Calculated properties

[LDA+U] ZnZrO3 (space group R-3): volume per atom = 11.2 Å3/atom
[LDA] rhombohedral ordered In0.25Ga0.75Sb (space group R3m): ΔHf = -0.12 eV/atom
[PBEsol] tetragonal La3LuLi4O4 (space group I4mm): calculated energy gap = 0.00 eV
[PET-OMat-S (machine-learned potential)] AgAlTe2 (space group Pmn21), +1.6% biaxial strain in the (100) plane, other dimensions held (remark: without LO-TO splitting): top zone-centre optical mode = 326 cm-1
[Hartree-Fock] rhombohedral Ga3AlAs2Sb2 (space group R3m), uniaxial ε_[1-100] = +2%, ε⊥ = 0: total energy per atom referenced to zero strain = 4.431 meV atom⁻¹, uniaxial stress (tension positive) = 2.647 GPa
[PBEsol] MnOsAl (space group P4/nmm), +2% uniaxial strain along [100], other dimensions held: lowest optical phonon frequency at Γ (imaginary shown as negative) = 120.7 cm-1
[r2SCAN] tetragonal RuCoNiAl3 (space group P4mm), biaxial ε∥ = -1%, (110) plane (remark: without LO-TO splitting): top zone-centre optical mode = 420 cm-1
[TM] tetragonal ordered Hf0.5Ti0.5O2 (space group I4_1md): calculated energy gap = 2.44 eV [experiment: Hf0.5Ti0.5O2 (orthorhombic, Pbcn): optical gap 3.42 eV (film, as deposited, indirect allowed transition, XPS Hf:Ti 0.48:0.52, optical absorption)]
[PBEsol] MgO, +1% strain applied along the [111] axis: volume per atom = 9.4 Å3/atom [experiment: unstrained MgO (Fm-3m): volume 9.35 Å³/atom (300 K, diffraction)]
[LAK] orthorhombic Pd4Cu2InSn (space group Cmmm) (remark: doubtful: it includes the strain energy of another functional's geometry): ΔHf = -0.33 eV/atom
[M06] Sr2CaO3 (space group P-3m1), +1% biaxial strain in the (0001) plane: calculated energy gap = 5.56 eV
[r2SCAN] orthorhombic CuBiS2 (space group Pnma), under an applied pressure of 4.5 GPa: length of lattice vector a = 6.072 angstrom, b = 3.833 angstrom, length of lattice vector c = 14.14 angstrom, crystallographic density Dx = 6.793 g cm⁻³, mean distance to the closest neighbouring atom = 2.332 angstrom, shortest bond length from S to its first coordination sphere = 2.244 angstrom [experiment: CuBiS2 (Pnma): a = 6.134, b = 3.911, c = 14.548 Å (diffraction, on the paper's own axes); CuBiS2 (emplectite, Pnma) at ambient pressure: density 6.38 g/cm³ (298 K, specific gravity)]
[r²SCAN+SOC] rhombohedral Cu5Ge (space group R32): volume per atom = 12.0 Å3/atom
[r²SCAN+SOC] LuPd2Ag (space group C2/m): volume per atom = 17.2 Å3/atom
[HSE06] trigonal Au2CrO2 (space group P-3m1), biaxial ε∥ = +1%, (0001) plane: calculated energy gap = 0.00 eV
[vdW-DF-cx] Sc2Sn (space group P63/mmc): lowest optical phonon frequency at Γ (imaginary shown as negative) = 69.55 cm-1